Simulation summary

LuScCu2O2Se2 (P4mm), -4.5% uniaxial deformation along [110] / HSE06 / computed band gap 2.3 eV
C4H9NO2S (P-1) / evGW@r2SCAN / computed band gap 8.6 eV
Al2GeS (I-42d), at 6 GPa / PBEsol+D3(BJ) / computed band gap 0.9 eV
FeRh2Zn (P4/mmm) / WC / computed band gap 0.0 eV
Ga2AlN2P (P3m1), under 10 GPa pressure / PBEsol+D3(BJ) / computed band gap 0.0 eV
In4BNAs4 (R3m), lattice parameters set to In4BNP4 values / HSE06 / computed band gap 0.0 eV
Sc3HfZn4 (P4/mmm) / optPBE-vdW / computed band gap 0.0 eV
Al7PAs2Sb4 (R3m) / HSE06 / computed band gap 1.0 eV
YCu2Sn2 (P4/nmm) / HSEsol / computed band gap 0.0 eV
Ni2AuZn (P4/mmm), at 7.5 GPa / HISS (remark: doubtful: the cell isn't fully relaxed) / computed band gap 0.0 eV
LiAlSe2 (Fdd2) / LDA / computed band gap 2.8 eV; vs observed: LiAlSe2 (Pna21): band gap = 3.6 eV (powder, optical band gap)
CdBi2O4 (C2/m) / HISS / computed band gap 3.1 eV